Simulation summary

Crystal; Space group; System; Theory; Remark; Computed direct band gap [eV]; lab value
Mg2ZnO3; P3m1; P3m1 order with 33% unlike pairs; BLYP; -; 2.321; -
24R-silicon carbide; R3m, no. 160; +1.2% biaxial strain parallel to (0001); GFN1-xTB (tight binding); -; 2.830; unstrained SiC (3C, F-43m): smallest direct gap 5.8 eV (X5v-X1c critical point transition, assigned with band calculation, reflectivity)
Ge3Si3N8; P-6; -3% uniaxial strain along [11-20], other dimensions held; DFT-PBEsol; -; 3.445; -
WO3; P4/nmm; -1% biaxial strain in the (100) plane; PBE0@PBE; -; 2.831; unstrained WO3 (P21/c): smallest direct gap 3.5 eV (direct optical gap, photoelectrochemical)
monoclinic Ba₄GaO₈Ta; C2/m, no. 12; +3.6% uniaxial deformation along [100], cell otherwise fixed; DFT-r2SCAN; -; 3.712; -
monoclinic AlGaHfMoO₈; Cm, no. 8; -1.2% biaxial strain parallel to (010); HSE06@PBE; -; 3.816; -
TiS₂ (titanium disulfide); -; 2D sheet; DFT-PBE; doubtful: the gap is so narrow that the bands may be crossed or inverted; 0.426; -
trigonal Cd₄S₃Se₃Zn₂; P3m1, no. 156; -; PBEsol0; -; 2.314; -
orthorhombic GeO₈SiSn₂; Immm, no. 71; -2.25% biaxial strain parallel to (001); HSE06@PBE; -; 3.947; -
monoclinic O₈Si₃Zr; C2/m, no. 12; -; DFT-HSE06; -; 4.864; -
orthorhombic Li₂SiO₃ (lithium metasilicate); Cmc2₁, no. 36; -1.2% biaxial strain parallel to (001); rSCAN; -; 6.328; -
trigonal AlGa₂N₃; P3m1, no. 156; +3% biaxial strain parallel to (0001); GW (G0W0 from PBE); -; 3.108; AlGa2N3 (alloy, P63mc): band gap 4.09 eV (film, photoluminescence peak)